First-principles data

crystal & space group & case & experiment & theory & remark & volume [Å³ per atom] \\
\hline
Hf$_{2}$Co$_{12}$P$_{7}$ & P$\bar{6}$, No. 174 & ISPIN = 1 & - & DFT-PBEsol & - & 11.1 \\
RhCu & Cmmm & at 6 GPa & - & PET-MAD-S 1.6 (machine-learned potential) & - & 12.6 \\
ordered AgTa$_{0.5}$Nb$_{0.5}$O$_{3}$ & R3, No. 146 & +0.8% equibiaxial strain in (11$\bar{2}$0) & - & DFT-PBEsol & - & 12.1 \\
Ta3NbO10 & Pm & - & - & MACE-MPA-0 (machine-learned potential) & doubtful & 14.3 \\
Na2ClBr & R-3m & - & - & MACE-MPA-0+D3(BJ) (machine-learned potential) & - & 23.8 \\
fcc Ag & - & - & volume 17.05 Å³/atom (293 K, diffraction) & optB88-vdW & - & 18.2 \\
β-Pd3Mg & Pm-3m & - & - & DFT-PBE & - & 15.6 \\
ScIn$_{2}$GaO$_{6}$ & P$\bar{6}$m2, No. 187 & at 4 GPa & - & DFT-PBE & - & 12.3 \\
Sr$_{2}$BiNbO$_{6}$ & Amm2, No. 38 & - & - & DFT-r2SCAN & - & 23.0 \\
Fe3Ni2 & C2/m & -0.75% uniaxial strain along [001] & - & DFT-PBE & - & 11.4 \\
PbB$_{2}$GeO$_{6}$ & R$\bar{3}$, No. 148 & - & - & DFT-PBE & - & 11.5 \\
Ba2ZrPbO6 & P4/mmm & - & - & PET-OMAD-S+D3(BJ) (machine-learned potential) & - & 14.9 \\
gray tin (Sn) & - & - & volume 34.19 Å³/atom (diffraction) & DFT-PBEsol & - & 34.8 \\
GaAl$_{5}$P$_{6}$ & Pm, No. 6 & - & - & GFN1-xTB (tight binding) & - & 21.6 \\
Ru$_{2}$MoSi$_{6}$ & I4/mmm, No. 139 & - & - & DFT-PBEsol & - & 13.0 \\
ordered WS$_{0.25}$Se$_{1.75}$ & P3m1, No. 156 & - & - & rev-vdW-DF2 & - & 20.3 \\
Sc$_{2}$PCl$_{3}$ & P4/mmm, No. 123 & under uniaxial strain of +3% in the [110] direction & - & revPBE & - & 24.1 \\
Al$_{4}$ZrC$_{4}$ & P$\bar{3}$m1, No. 164 & under uniaxial strain of -2% in the [1$\bar{1}$00] direction & - & SevenNet-0 (machine-learned potential) & - & 11.9 \\
Ir$_{2}$PtPdSi$_{4}$ & Pm, No. 6 & -1.6% equibiaxial strain in (001) & - & DFT-r2SCAN & - & 14.3 \\
MgCdZn$_{4}$O$_{6}$ & Cm, No. 8 & - & - & SevenNet-l3i5 (machine-learned potential) & - & 13.1 \\
Y$_{4}$Se$_{3}$ & R$\bar{3}$m, No. 166 & - & - & DFT-PBE & - & 26.0 \\
Ba$_{2}$RuNbO$_{6}$ & P4/mmm, No. 123 & +3% equibiaxial strain in (110) & - & SevenNet-l3i5 (machine-learned potential) & - & 14.4 \\
Nb$_{2}$CN & Imma, No. 74 & under uniaxial strain of +0.5% in the [100] direction & - & PET-OMat-S (machine-learned potential) & - & 11.3 \\
BiSb & P6$_{3}$/mmc, No. 194 & - & - & PET-OMAD-S (machine-learned potential) & - & 31.7 \\
ordered In$_{0.5}$Ga$_{0.25}$Al$_{0.25}$As & P$\bar{4}$2m, No. 111 & - & - & AM05 & - & 26.0 \\
ordered HfSiSe$_{0.5}$S$_{0.5}$ & P4mm, No. 99 & under uniaxial strain of +1.5% in the [001] direction & - & DFT-PBE & - & 17.8 \\
ordered Hg$_{0.8}$Zn$_{0.2}$Se & R3m, No. 160 & - & - & BLYP & - & 31.3 \\
TlSe-type In$_{0.5}$Ga$_{0.5}$Se & - & +0.75% equibiaxial strain in (110) & - & DFT-PBEsol & - & 24.8 \\
ordered WSe$_{0.25}$S$_{1.75}$ & Cm, No. 8 & - & - & PET-OMat-S+D3(BJ) (machine-learned potential) & - & 17.9 \\
In2GaAl3P6 & Cm & +1% uniaxial strain along [010] & - & GFN1-xTB (tight binding) & - & 23.2 \\
MoRu & P-6m2 & +1.6% biaxial strain in the (0001) plane & - & DFT (LDA) & - & 14.4 \\
ordered CuAl$_{0.5}$Ga$_{0.5}$O$_{2}$ & P$\bar{3}$m1, No. 164 & - & - & DFT-PBEsol & - & 10.4 \\